A neutral Si vacancy in rutile-type SiO2 (24 atoms/cell) was studied in HSE06+D4, where its calculated widest gap near the Fermi level equals 5.560 eV, its calculated gap between filled and empty levels equals 0.000 eV, its net spin moment of the cell equals 4 μB and its largest spin moment on one atom equals 0.465 μB. As measured, undoped SiO2 (P42/mnm) has an optical gap of 8.75 eV (single crystal, 290 K, optical absorption threshold).

Si-site Sb (site 1 of 2) in orthorhombic GeSi3O8 in No. 65 (1 in every 6 substituted) was studied in HSE06, where its calculated widest gap near the Fermi level equals 3.348 eV and its calculated gap between filled and empty levels equals 0.000 eV.

Within PBE+D3, tetragonal CaLaAlO4 in No. 107 is found to have a calculated widest gap near the Fermi level of 3.019 eV and a calculated gap between filled and empty levels of 3.019 eV.

Within PBEsol, C-site P in rhombohedral Al2CS in No. 160 (1 in every 7 substituted) is found to have a calculated widest gap near the Fermi level of 0.865 eV and a calculated gap between filled and empty levels of 0.000 eV.

Within r²SCAN+rVV10, Hf-site Zr in β-HfNI (1 in every 8 substituted) is found to have a calculated widest gap near the Fermi level of 1.163 eV and a calculated gap between filled and empty levels of 1.163 eV.

Within rev-vdW-DF2, S-site Br in hexagonal Ga2SeS in No. 187 (with 12.5% bromine) (remark: doubtful: the moment doesn't fit the electron count, so bands are partly filled on this k-mesh) is found to have a calculated widest gap near the Fermi level of 0.357 eV and a calculated gap between filled and empty levels of 0.000 eV.

monoclinic Ge2Si3 in No. 8 was studied in GFN1-xTB (tight binding), where its calculated widest gap near the Fermi level equals 0.413 eV and its calculated gap between filled and empty levels equals 0.413 eV.

orthorhombic GeSiO4 in No. 31 was studied in HSE06@PBE, where its calculated widest gap near the Fermi level equals 4.861 eV and its calculated gap between filled and empty levels equals 4.861 eV.

Within PBE0, S-site Br (next to 3 Mg and 3 Sn) in trigonal Mg2SnS3 in No. 164 (1 in every 27 substituted) (remark: doubtful) is found to have a calculated widest gap near the Fermi level of 0.942 eV and a net spin moment of the cell of 1 μB.

A neutral La vacancy in rhombohedral LaYAl2O6 in No. 155 (40 atoms/cell) was studied in PBEsol, where its calculated widest gap near the Fermi level equals 4.633 eV and its calculated gap between filled and empty levels equals 0.000 eV.

Neutral Pb on the Ti site in tetragonal PbTiO3 in No. 99 (30 atoms/cell) was studied in r2SCAN, where its calculated widest gap near the Fermi level equals 1.910 eV and its calculated gap between filled and empty levels equals 1.910 eV.

A neutral Pt vacancy in monoclinic Sn2PtS3Se3 in No. 8 (36 atoms/cell) was studied in r2SCAN, where its calculated widest gap near the Fermi level equals 0.919 eV and its calculated gap between filled and empty levels equals 0.000 eV.